Ta2WS6 [Cm] (-1% biaxial strain in the (001) plane) was studied in PBE+D3(BJ), where its mean atomic volume equals 17.8 Å3/atom.

Mn3SnO [R-3m] (on the lattice of Mn3SnC) was studied in r2SCAN, where its calculated electronic band gap equals 0.00 eV.

A sheet of WMoO6 was studied in r2SCAN (remark: doubtful), where its conduction band minimum below the vacuum level equals 6.99 eV.

ordered Ga1.5Al0.5O3 [Cm] (-1.5% biaxial strain in the (001) plane, other dimensions held) was studied in LDA, where its me* equals 0.29 m0.

HgZnSeTe [R3m] was studied in PET-MAD-S 1.6 (machine-learned potential), where its lowest Γ-point phonon frequency excluding acoustic modes (imaginary reported as negative) equals 31.42 cm^-1.

scandium copper gallium oxide (ScCu2GaO4) [P-3m1] was studied in r2SCAN (remark: doubtful), where its reciprocal of the direction-averaged inverse hole effective mass equals 1.289 m0.

calcium titanium manganese oxide (Ca2TiMnO6) [P4/mmm] was studied in PBE (remark: not the ground state), where its formation energy equals -2.65 eV per atom.

tantalum zirconium titanium silicide (TaZrTi2Si4) [Pmmm] was studied in WC, where its DOS within ~0.2 eV of EF equals 0.571 states/eV per atom.

TaK2SbO6 [P4/mmm] was studied in r2SCAN, where its ρ_calc equals 6.302 g/cm3, its mean NN distance equals 2.149 angstrom, its length of lattice vector a equals 3.981 angstrom, its c equals 7.928 angstrom and its mean distance between the antimony site and the 6 closest atoms equals 1.986 angstrom.

Within LDA, Al2GaPAs2 [P3m1] (-0.75% uniaxial strain along [0001]) is found to have a me* of 0.08 m0.

Within PBE+D3(BJ), YAgF2I2 [R3m] (remark: doubtful: the cell is unstable against strain in DFT) is found to have an elastic constant C11 of 13.59 GPa, an elastic constant C12 of 37.99 GPa, an elastic constant C13 of 8.02 GPa, an elastic constant C33 of 22.22 GPa and an elastic constant C44 of -3.50 GPa.

Experimentally, unstrained Si3N4 (P63/m) has a volume of 10.42 Å³/atom (diffraction). beta-Si3N4 [P63/m] (-0.5% uniaxial strain along [0001]) was studied in SevenNet-l3i5 (machine-learned potential), where its mean atomic volume equals 10.6 Å3/atom.